With DFT (r2SCAN), we obtain for trigonal ordered In₀.₂₅Al₀.₇₅As (#156) a computed widest gap near the Fermi level of 1.544 eV and a computed gap between filled and empty levels of 1.544 eV.

Calculations on a silicon substitutional on tin (Si_Sn) in 1T-tin disulfide (5.56% Si) with TPSSh yield a computed widest gap near the Fermi level of 2.133 eV and a computed gap between filled and empty levels of 2.133 eV. Measurements on SnS2 (P-3m1) find a band gap of 2.28 eV (single crystal, p-type, halogen-free vapor transport, 5% excess sulfur).

With CAM-B3LYP, we obtain for a tin substitutional on lead (Sn_Pb) in orthorhombic PbCd₃SSe₃ (#25) (1 in 4) a computed widest gap near the Fermi level of 3.639 eV and a computed gap between filled and empty levels of 3.639 eV.

With hybrid DFT (HSE06), we obtain for an antimony substitutional on nickel (Sb_Ni) (site 2 of 2) in monoclinic NiWO₄ (nickel tungstate) (#12) (1 in 4) a computed widest gap near the Fermi level of 2.293 eV, a computed gap between filled and empty levels of 0.000 eV, a net spin moment of the cell of 5 μB and a largest spin moment on one atom of 1.742 μB. Experiment gives NiWO4 (P2/c) an optical gap of 3.0 eV (from a Tauc plot that assumes an indirect gap, at room temperature, by optical absorption, on a platelet of compacted powder).

With hybrid DFT (HSE06), we obtain for Sr substituting for Ba in BaP3 (P21/c) (1 in 8) a computed widest gap near the Fermi level of 1.995 eV and a computed gap between filled and empty levels of 1.995 eV.

Calculations on Al substituting for Pb (site 1 of 4) in Pb8Se3Te5 (P-4m2) (1 in 16) with hybrid DFT (HSE06) yield a computed widest gap near the Fermi level of 0.655 eV and a computed gap between filled and empty levels of 0.000 eV.

Calculations on a copper substitutional on zinc (Cu_Zn) (site 3 of 4) in trigonal Cd₄Zn₄S₇Se (#156) (1 in 12) with DFT (r2SCAN) (remark: doubtful: the moment doesn't fit the electron count, so bands are partly filled on this k-mesh) yield a computed widest gap near the Fermi level of 1.501 eV and a computed gap between filled and empty levels of 0.000 eV.

With r2SCAN+D3(BJ), we obtain for the neutral nitrogen vacancy (V_N) (next to 2 Al and 2 Sc) in tetragonal ordered Sc₀.₆₂₅Al₀.₃₇₅N (#81) (32-atom cell) a computed widest gap near the Fermi level of 1.037 eV and a computed gap between filled and empty levels of 0.274 eV.

With DFT (LDA), we obtain for a tantalum substitutional on magnesium (Ta_Mg) in wurtz-stannite MgCu₂SiS₄ (1 in 4) a computed widest gap near the Fermi level of 1.088 eV and a computed gap between filled and empty levels of 0.138 eV. Experimentally, undoped MgCu2SiS4 (Pmn21) has a band gap of 3.2 eV (powder, UV/Vis/NIR diffuse reflectance).

Calculations on the neutral tellurium vacancy (V_Te) in tetragonal rubidium sodium lithium telluride (Rb₂NaLiTe₂) (#115) (24-atom cell) with DFT (LDA) yield a computed widest gap near the Fermi level of 1.108 eV and a computed gap between filled and empty levels of 0.630 eV.

With DD-r2SCANH, we obtain for the neutral oxygen vacancy (V_O) (site 4 of 5) in rhombohedral cadmium indium oxide (Cd₂In₂O₅) (#160) (36-atom cell) a computed widest gap near the Fermi level of 1.009 eV and a computed gap between filled and empty levels of 1.009 eV.

Calculations on an arsenic substitutional on phosphorus (As_P) in a sheet of GeP (germanium phosphide) (1 in 18) with hybrid DFT (HSE06) yield a computed widest gap near the Fermi level of 1.991 eV and a computed gap between filled and empty levels of 1.991 eV.